Calculated properties

LuAgMg2S4 [Cmmm] was studied in r²SCAN, where its shear modulus equals 36 GPa and its Young's modulus equals 94 GPa. Within r²SCAN, rhombohedral Rb₃C₆F₂ [R3̄m] is found to have a width of the clear window above the lowest plasmon of 1.27 eV, a width of the hyperbolic range of photon energy of 1.55 eV, a chroma C* of 80, a lightness L* of 66, a redness a* of 12 and a yellowness b* of 79. CoIrSb6 [C2/m] was studied in r²SCAN, where its volume equals 24.3 Å³/atom. Within HSE06+D3, gamma-GaSe [R3m] is found to have a volume of 23.7 Å³/atom. Measurements on GaSe (P63/mmc) find a volume of 24.24 Å³/atom (diffraction). trigonal BiCdTeI₃ [P3m1] was studied in r²SCAN, where its formation energy equals -0.57 eV/atom. Within r2SCAN+rVV10, monoclinic Na₃TaO₄ [C2/c] is found to have a volume of 11.8 Å³/atom. hexagonal BaZrTe₃ [P6₃/mmc] was studied in r2SCAN+rVV10, where its volume equals 34.5 Å³/atom. Within r2SCAN+rVV10, the (112̄8) hexagonal ordered W₀.₅Mo₀.₅SeS surface [P6̄m2] is found to have a surface energy of 1.20 J/m2. Within r²SCAN, cubic YCoTe [F4̄3m] is found to have a density of 7.44 g/cm³ and a cohesive energy of 4.42 eV/atom. Within Meep, on r2SCAN, cubic PaB₁₂ [Fm3̄m] is found to have a wire-grid extinction ratio at 365 nm of 36.4 dB and a wire-grid transmittance at 365 nm of 65 %. the (0001) trigonal BaNi₄ surface [P3̄] was studied in GGA-PBEsol, where its surface energy equals 0.30 J/m2. Within AMSET without the carriers' screening of phonons (r2SCAN's bands fitted to HSE06's, with spin-orbit coupling), tetragonal CuAu₂TaTe₄ [P4̄2m] (temperature: 600, bands: hse06, carriers: electrons, doping: 19) is found to have a Seebeck coefficient with 10¹⁹ electrons per cm³ at 600 K by AMSET of -493 μV/K, a peak power factor with electrons at 600 K by AMSET of 22.4 μW/(cm K²), a peak power factor with electrons at 600 K by AMSET along the best axis of 37.0 μW/(cm K²), a ratio of the best axis's peak power factor with electrons at 600 K by AMSET to the worst axis's at that doping of 2.5 and a peak figure of merit with electrons at 600 K for an assumed lattice of 0.96. CdI2-type SiS₂ [P3̄m1] was studied in r2SCAN+D4, where its shear modulus equals 32 GPa and its Young's modulus equals 77 GPa. orthorhombic Pt₇I₂Br₁₂ [Cmce] was studied in r²SCAN, where its bulk modulus equals 8 GPa. Within r2SCAN+D4, trigonal GeSi₂As [P3̄m1] is found to have a formation energy of -0.01 eV/atom. Within AMSET without the carriers' screening of phonons (r2SCAN's bands fitted to HSE06's, with spin-orbit coupling), trigonal ordered Cd₀.₅Zn₀.₅O [P3m1] is found to have a share of polar phonons in the pure crystal's scattering of holes at 600 K of 84 %, a ratio of the best axis's peak power factor with holes at 600 K by AMSET to the worst axis's at that doping of 1.2, a peak power factor with holes at 600 K by AMSET along the best axis of 8.8 μW/(cm K²), a conductivity with 10¹⁹ holes per cm³ at 600 K by AMSET of 4 S/cm and a mobility with 10¹⁹ holes per cm³ at 600 K by AMSET of 2 cm²/(V s). Within HSE, monoclinic ZrIBr [Cm] is found to have a calculated least direct gap of 1.06 eV. monoclinic Rh₄Pd₆CdSi₅ [Pm] was studied in GGA-PBEsol, where its bulk modulus equals 183 GPa. orthorhombic ordered Mg₀.₅Zn₀.₅O [Pna2₁] was studied in r²SCAN, where its shear modulus equals 46 GPa and its Young's modulus equals 124 GPa. Within r2SCAN+DMFT at 600 K with no U on the anions, paramagnetic, at long wavelengths, cubic CoIr₂S₄ [Fd3̄m] (double counting: following, bands: r2scan, kelvin: 600, wavelength: 633) is found to have a long-wave refractive index by DMFT of 3.60. Fe2PdPt [P4/mmm] was studied in r²SCAN, where its volume equals 13.8 Å³/atom. monoclinic GaSI₇ [Pc] was studied in HSEsol, where its calculated band gap equals 2.43 eV. Within GGA-PBEsol, cubic Sc₈O₇ [Fm3̄m] is found to have a logarithmic mean energy of the phonons that couple of 30.7 meV, a London penetration depth without defects of 74 nm, a coherence length without defects of 13 nm, a spread of the superconducting gap over the Fermi surface of 29 % and a product of λ and the phonons' mean square energy of 1069 meV². the (100) monoclinic Rb₆PdGe₄Cl₂₄ surface [C2/m] was studied in r2SCAN+rVV10, where its surface energy equals 0.16 J/m2.